{"formula": "Ce2N2Se", "sg": "P-3m1", "case": "(11-20) surface, 3.9 Å film", "xc": "TASK", "IP [eV]": 4.38}
{"formula": "ScTi2InC", "sg": "P4/mmm", "case": "neutral C interstitial, 30-atom cell, from the pure elements", "xc": "GGA-PBEsol", "defect formation energy [eV]": -0.47}
{"formula": "BiAlS2(11-20) slab", "sg": "No. 166", "case": "d_slab = 5.2 Å", "xc": "mBEEF", "work function Φ [eV]": 5.05}
{"formula": "TlFe2Se2", "sg": "No. 139", "xc": "GGA-PBEsol", "D(E) averaged from about 0.2 eV below to about 0.2 eV above E_F [states/eV per atom]": 0.560, "near-E_F spin polarization [%]": 16.36, "maximum spin magnetic moment on a single atom [μ_B]": 2.586}
{"formula": "Tl3AgTe2", "sg": "No. 14", "xc": "HSE", "E_f [eV atom⁻¹]": -0.32, "experimental value": "formation enthalpy = -0.2544 eV/atom (298 K, EMF)"}
{"formula": "Co3Mn4", "sg": "No. 148", "case": "Cd on the Mn site (Cd_Mn) (next to 6 Co and 2 Mn), 1 out of 16", "xc": "r2SCAN+rVV10", "D(E) averaged from about 0.4 eV below to about 0.4 eV above E_F [states/eV per atom]": 0.876, "near-E_F spin polarization [%]": 26.82, "total spin moment per cell [μ_B]": 63.8, "maximum spin magnetic moment on a single atom [μ_B]": 3.681}
{"formula": "ErCoSi2", "sg": "Cmcm", "xc": "r²SCAN", "atomic volume [A^3/atom]": 15.8}
{"formula": "Ni3Mg", "sg": "No. 12", "case": "Cd on the Mg site (Cd_Mg) (20-fold site), 1 out of 9", "xc": "r²SCAN", "substitution energy E_sub [eV]": 0.75}
{"formula": "CaAs2(010) slab", "sg": "No. 62", "case": "d_slab = 9.4 Å", "xc": "GGA-PBEsol", "electron affinity χ [eV]": 3.41}
{"formula": "Pt2BiSe3", "sg": "R-3m", "case": "neutral Pt vacancy (6-fold site), 48-atom cell", "xc": "DFT-LDA", "D(E) averaged from about 0.4 eV below to about 0.4 eV above E_F [states/eV per atom]": 0.366}
{"formula": "Li2GeZrSe4", "sg": "No. 10", "case": "Cl on the Se site (Cl_Se) (next to 1 Ge, 3 Li and 2 Zr), 1 out of 16", "xc": "GGA-PBEsol", "D(E) averaged from about 0.4 eV below to about 0.4 eV above E_F [states/eV per atom]": 0.108}
{"formula": "B1 indium phosphide", "case": "W on the In site (W_In), 1 out of 16", "xc": "rMS-RPBEl", "remark": "doubtful: it includes the strain energy of another functional's geometry", "substitution energy E_sub [eV]": 0.45}
{"formula": "Rb4SeTe", "sg": "No. 166", "xc": "GGA-PBEsol", "elastic constant C33 [GPa]": 21.92, "elastic constant C44 [GPa]": 6.80, "VRH Poisson's ratio": 0.309, "longitudinal sound speed in the polycrystalline material [km/s]": 2.590, "transverse wave speed c_T in a polycrystalline solid [km/s]": 1.362, "elastic-constant Debye temperature T_D [K]": 126.6}
{"formula": "ScYN2(001) slab", "sg": "No. 141", "case": "d_slab = 9.3 Å", "xc": "rev-vdW-DF2", "IP [eV]": 3.52}
{"formula": "Y8Ge5S", "sg": "I-4", "case": "neutral Y vacancy (3-fold site), 28-atom cell, from the pure elements", "xc": "r2SCAN+rVV10", "defect formation energy [eV]": 1.88}
{"formula": "KNaC2", "sg": "Pnma", "case": "Rb substituting for K, 1 in 8", "xc": "HSE", "theoretical largest E_g near the Fermi energy [eV]": 5.454, "theoretical HOMO-LUMO energy gap ΔE_HL [eV]": 5.454}
{"formula": "Zn3Cd2STe4(11-20) slab", "sg": "No. 160", "case": "d_slab = 6.5 Å", "xc": "HSE", "mean NN distance [Å]": 2.561, "slab thickness between the outermost nuclei [Å]": 5.072, "minimum nearest-neighbour distance [Å]": 2.278}
{"formula": "InGaAlN3", "sg": "P3m1", "case": "neutral Al vacancy, 24-atom cell", "xc": "GGA-PBEsol", "remark": "doubtful: the cell isn't fully relaxed", "total spin moment per cell [μ_B]": 2.621, "maximum spin magnetic moment on a single atom [μ_B]": 0.422}
{"formula": "ZrSn2F8", "sg": "No. 12", "xc": "r2SCAN+rVV10", "remark": "doubtful", "conduction-band effective mass [m_e]": 1.47}
{"formula": "SnCu2Sr(11-20) slab", "sg": "No. 194", "case": "d_slab = 8.8 Å", "xc": "HSE", "D(E) averaged from about 0.2 eV below to about 0.2 eV above E_F [states/eV per atom]": 0.320}
{"formula": "Sn2VS5Se", "sg": "No. 8", "xc": "rVV10", "D(E) averaged from about 0.2 eV below to about 0.2 eV above E_F [states/eV per atom]": 0.364, "near-E_F spin polarization [%]": 75.71, "maximum spin magnetic moment on a single atom [μ_B]": 0.955}
{"formula": "Mn2Ge", "sg": "No. 194", "xc": "PBEsol+SOC", "D(E) averaged from about 0.4 eV below to about 0.4 eV above E_F [states/eV per atom]": 0.907, "maximum spin magnetic moment on a single atom [μ_B]": 2.699, "largest orbital moment magnitude on any atom [μ_B]": 0.038}
{"formula": "Ba2SiSe4", "sg": "No. 40", "case": "neutral missing Si atom (v_Si), periodic cell with 28 atoms", "xc": "r²SCAN", "average outward relaxation of the first-neighbor shell around the defect [Å]": -0.399, "largest displacement of a host atom [Å]": 2.585}
{"formula": "Sn2CuSr(001) slab", "sg": "No. 63", "case": "d_slab = 6.8 Å", "xc": "HSE", "work function Φ [eV]": 4.09}
{"formula": "Al3CoTa2", "sg": "No. 166", "case": "neutral antisite Al on the Ta sublattice (Al_Ta), supercell size: 24 atoms, reference: pure elements", "xc": "AM05", "remark": "doubtful: it includes the strain energy of another functional's geometry", "defect formation energy [eV]": 0.98}
{"formula": "Ge6STe5", "sg": "No. 6", "xc": "TPSS", "theoretical largest E_g near the Fermi energy [eV]": 0.302, "theoretical HOMO-LUMO energy gap ΔE_HL [eV]": 0.302}
{"formula": "CaCuO2", "sg": "P4/mmm", "case": "Se substituting for O, 1 in 16", "xc": "HSE", "D(E) averaged from about 0.4 eV below to about 0.4 eV above E_F [states/eV per atom]": 0.145}
{"formula": "CrTaN", "sg": "No. 157", "xc": "GGA-PBEsol", "minimum optical phonon frequency ω_min at the Γ point (imaginary modes negative) [cm-1]": 120.4}
{"formula": "CdLiRbS2(010) slab", "sg": "No. 12", "case": "d_slab = 8.4 Å", "xc": "GGA-PBEsol", "electron affinity χ [eV]": 2.72}
{"formula": "AuCs2Br7(100) slab", "sg": "No. 139", "case": "d_slab = 15.9 Å", "xc": "HSE", "surface energy per unit area [J/m2]": 0.06}
{"formula": "indium tantalate(001) slab", "sg": "No. 12", "case": "d_slab = 19.9 Å", "xc": "N12", "electron affinity χ [eV]": 5.57}
{"formula": "Ni4Hf3Si4", "sg": "No. 71", "case": "neutral missing Hf atom (v_Hf) (12-fold site), periodic cell with 33 atoms", "xc": "r2SCAN-L", "D(E) averaged from about 0.4 eV below to about 0.4 eV above E_F [states/eV per atom]": 0.495}